| crystal | symmetry | case | functional | remark | result | observed |
|---|---|---|---|---|---|---|
| LiCu2VSe4 | P-42m, No. 111 | - | GGA-PBEsol | doubtful | static εr 7 | - |
| LaMnFePb2 | I-4m2 | - | LAK | not the ground state | average DOS within approximately ±0.2 eV of the Fermi level 0.532 states/eV per atom; spin polarisation near the Fermi level -56.20 %; maximum local spin moment 4.040 μB | - |
| LiInS | Cmcm, No. 63 | - | r²SCAN | without LO-TO splitting | maximum zone-center phonon frequency (no LO-TO splitting) 289 cm-1 | - |
| Mo2CoB2 | Immm, No. 71 | +1% biaxial strain in the (001) plane | HISS | - | cell volume per atom 10 Å^3/atom | - |
| BiGaTe3 | Cmc21, No. 36 | - | r2SCAN+D3(BJ) | - | ΔHf -0.3 eV atom⁻¹ | - |
| ordered Ge0.1Sn0.9 | R3m, No. 160 | - | GGA-PBEsol | without LO-TO splitting | maximum zone-center phonon frequency (no LO-TO splitting) 209 cm-1 | - |
| InLaPt2Al2 | P-3m1, No. 164 | - | r2SCAN+SOC | - | cell volume per atom 20 Å^3/atom | - |
| CdGaAlSTeSe2 | P1 | - | TM | - | E_mix (ref. CdGaAlSSe3 and CdGaAlSTe3, both P1) 8.684 meV atom⁻¹ | - |
| pyrochlore Cd2Sb2O7 | - | - | r2SCAN+D3(BJ)-ATM | - | lowest optical-branch frequency at the BZ center (negative for an imaginary mode) 80.62 cm-1; average ε∞ 4.204; long-wavelength index of refraction (isotropic average) 2.050; birefringence n∥ − n⊥ relative to the optic axis 0.000 | - |
| Cd3Zn4Te7 | R3m, No. 160 | - | r²SCAN | without LO-TO splitting | maximum zone-center phonon frequency (no LO-TO splitting) 195 cm-1 | - |
| ordered Mg0.25Cd0.75Te | Pmm2, No. 25 | - | r²SCAN | - | static εr 10 | - |
| Cd2SnHgS2Te2 | Cm, No. 8 | - | r²SCAN | doubtful: the cell and its end members may not have kept one structure | E_mix (ref. CdHgSTe and CdSnSTe, both Cm) 35.99 meV atom⁻¹ | - |
| ordered Hf0.5Zr0.5PdCuAl | P-4m2, No. 115 | - | GGA-PBEsol | - | intrinsic resistivity at 300 K 40 uOhm cm | - |
| Au2InSnBiSb | P-4m2, No. 115 | - | PET-MAD-S 1.6 (machine-learned potential) | - | highest Gamma-point phonon wavenumber of the calculated cell 144.0 cm-1; E_mix (ref. Au2InSn2Sb and Au2InBi2Sb, both P-4m2) -7.990 meV atom⁻¹ | - |
| Ga2AlNAs2 | I-4m2 | at 10 GPa | SOGGA11 | - | lowest optical-branch frequency at the BZ center (negative for an imaginary mode) 22.98 cm-1 | - |
| BaCaOTe | P63mc | - | LC-ωPBE | without LO-TO splitting | maximum zone-center phonon frequency (no LO-TO splitting) 562 cm-1 | - |
| Mg2Y3In | P-3m1, No. 164 | - | WC | - | average DOS within approximately ±0.4 eV of the Fermi level 0.869 states/eV per atom | - |
| Ti3S | R-3c | - | MACE-MPA-0 (machine-learned potential) | without LO-TO splitting | maximum zone-center phonon frequency (no LO-TO splitting) 425 cm-1 | - |
| Co3PtSi8 | Pm-3m, No. 221 | - | LDA | doubtful | E_mix (ref. CoSi2 and PtSi2, both Fm-3m) 6.468 meV atom⁻¹ | - |
| SO2 | P212121, No. 19 | - | rVV10 | without LO-TO splitting | maximum zone-center phonon frequency (no LO-TO splitting) 1237 cm-1 | SO2 (Aea2): highest zone-centre phonon = 1322 cm⁻¹ (infrared absorption) |
| NiZnGaAl | F-43m, No. 216 | - | HSE12s | - | average DOS within approximately ±0.2 eV of the Fermi level 0.376 states/eV per atom; mean Fermi velocity ⟨vF⟩ 8.139 10⁵ m/s | - |
| PdAu2In | I-4m2, No. 119 | - | optB86b-vdW | - | ΔHf -0.3 eV atom⁻¹ | - |
| Mg3HfZr2Ni6 | Immm, No. 71 | - | HSE06 | - | cell volume per atom 15 Å^3/atom | - |
| NiPtAl2 | P4/mmm, No. 123 | -0.8% uniaxial strain along [001] | r2SCAN+rVV10 | - | cell volume per atom 13 Å^3/atom | - |